Cu$_{2}$NiSn [P4/mmm], -1.5% [110] uniaxial strain; WC; cell volume per atom 13.3 A^3/atom; vs measured: unstrained Cu2NiSn (Fm-3m): volume 13.26 Å³/atom (diffraction)
Ti$_{3}$Co$_{7}$ [C2/m], 10 GPa; DFT (PBEsol); cell volume per atom 10.8 A^3/atom
BeCu$_{2}$GeS$_{4}$ [I$\bar{4}$]; DFT (PBEsol); cell volume per atom 17.0 A^3/atom
krypton(II) fluoride [P4$_{2}$/mnm], 4 GPa; HSE06+D3(BJ); cell volume per atom 17.2 A^3/atom
AuGaSe$_{2}$ [R$\bar{3}$m]; DFT (LDA); cell volume per atom 22.7 A^3/atom
CsHgZnSe$_{2}$ [Cmme]; hybrid DFT (HSE06); cell volume per atom 33.8 A^3/atom
double perovskite NaLa$_{2}$TaO$_{6}$; DFT (r2SCAN); cell volume per atom 13.9 A^3/atom
SnMoS$_{2}$Se$_{2}$ [Pm]; BEEF-vdW; cell volume per atom 25.3 A^3/atom
Cs2La2OSe3 [P3m1]; SevenNet-l3i5 (machine-learned potential); cell volume per atom 32.1 A^3/atom
C32H30O8S2 [P-1], at 1 GPa; PET-OMAD-S+D3(BJ) (machine-learned potential); cell volume per atom 8.6 A^3/atom; vs measured: C32H30O8S2 (P-1) at ambient pressure: volume 9.78 Å³/atom (100 K, diffraction)
Ge2SSe [R3m]; DFT (LDA); cell volume per atom 21.5 A^3/atom
MnFe8Ni3 [Pmmm], at 7.5 GPa; MEAM (force field); cell volume per atom 11.2 A^3/atom
HgZn$_{4}$Te$_{5}$ [R3m], -1% [0001] uniaxial strain; DFT (r2SCAN); cell volume per atom 29.7 A^3/atom
FeGaO$_{4}$ [P2$_{1}$/c]; MACE-MPA-0 (machine-learned potential) (remark: not the ground state); cell volume per atom 10.3 A^3/atom
demicheleite-(Br) (bismuth thiobromide); PET-MAD-S 1.6+D3(BJ) (machine-learned potential); cell volume per atom 27.5 A^3/atom; vs measured: volume 26.00 Å³/atom (diffraction)
iron monosulfide [P6$_{3}$/mmc]; PET-OMat-S (machine-learned potential); cell volume per atom 12.2 A^3/atom; vs measured: FeS (P-62c): volume 15.11 Å³/atom (diffraction)
Al$_{7}$P$_{5}$As$_{2}$ [R3m]; DFT (r2SCAN); cell volume per atom 21.1 A^3/atom
Y$_{6}$Ru$_{4}$ZnCd [P4/mmm], -0.75% [001] uniaxial strain; DFT (r2SCAN); cell volume per atom 21.1 A^3/atom
Cu2CdSnSeTe3 [P1]; DFT (PBEsol); cell volume per atom 28.0 A^3/atom
Re$_{4}$FeAl$_{5}$ [P4/mmm]; PET-OMat-S (machine-learned potential); cell volume per atom 13.9 A^3/atom
YCo$_{2}$P$_{2}$ [I4/mmm]; DFT (LDA); cell volume per atom 13.0 A^3/atom
perovskite Ti$_{3}$AlN, -3% isotropic strain within the (111) plane; DFT (PBEsol); cell volume per atom 13.3 A^3/atom
Ti$_{2}$IrAl$_{5}$ [C2/m]; HISS; cell volume per atom 15.1 A^3/atom
BaBi2O4 [R-3m]; rev-vdW-DF2; cell volume per atom 20.6 A^3/atom
PtPd$_{2}$Al [P4/mmm]; DFT (r2SCAN); cell volume per atom 14.6 A^3/atom
Zr$_{3}$TiC$_{2}$Sn$_{2}$ [P3m1]; HISS+SOC; cell volume per atom 16.9 A^3/atom
Cd$_{5}$Se$_{4}$Te [R3m], +0.5% isotropic strain within the (11$\bar{2}$0) plane; hybrid DFT (HSE06); cell volume per atom 30.4 A^3/atom
Rh$_{4}$Ir$_{6}$NiRu [P$\bar{1}$]; DFT (r2SCAN); cell volume per atom 13.7 A^3/atom
Au$_{2}$SnBi [P$\bar{6}$m2]; DFT (PBEsol); cell volume per atom 23.9 A^3/atom
K$_{2}$GaBSe$_{4}$ [Ama2]; DFT (PBEsol); cell volume per atom 27.3 A^3/atom
CuAgPO$_{3}$ [Pc]; DFT (PBEsol); cell volume per atom 14.7 A^3/atom
ScAl$_{2}$BN$_{4}$ [P2/m]; PET-OMat-S (machine-learned potential); cell volume per atom 8.9 A^3/atom